DFT results

compound & symmetry & system & theory & cell volume per atom [Å³ per atom] & measured \\
\hline
TiRu$_{2}$Al$_{3}$ & P4/mmm, No. 123 & - & rSCAN & 14.3 & - \\
Sn$_{2}$SiC & P3m1, No. 156 & uniaxial strain ε = +1% along [0001] & DFT-HSE06 & 21.3 & - \\
Mo$_{3}$Nb$_{3}$Pt$_{2}$ & R32, No. 155 & - & DFT-PBEsol & 16.1 & - \\
RhIn & P2$_{1}$3, No. 198 & - & PET-OMat-S (machine-learned potential) & 17.5 & RhIn (Pm-3m): volume 16.32 Å³/atom (diffraction) \\
HfRhNiZn & I$\bar{4}$m2, No. 119 & - & mBEEF & 14.2 & - \\
Rh$_{2}$MnAl & P4/mmm, No. 123 & - & MACE-MPA-0 (machine-learned potential) & 13.9 & - \\
Ag$_{2}$In & Cmcm, No. 63 & -1.5% (001) biaxial strain & HISS & 18.9 & - \\
AgRhSe$_{2}$ & R$\bar{3}$m, No. 166 & - & DFT-PBEsol & 18.7 & - \\
W$_{2}$Mo$_{4}$C$_{5}$Si & P3m1, No. 156 & - & r²SCAN+SOC & 11.1 & - \\
Sn3PbS8 & P422 & - & DFT-PBEsol & 22.0 & - \\
Pt$_{3}$Zn$_{5}$ & Cmmm, No. 65 & - & DFT-PBEsol & 13.9 & - \\
Pd$_{3}$Au$_{3}$Cu$_{3}$InSn$_{2}$ & P$\bar{1}$, No. 2 & - & PET-MAD-S 1.6 (machine-learned potential) & 16.3 & - \\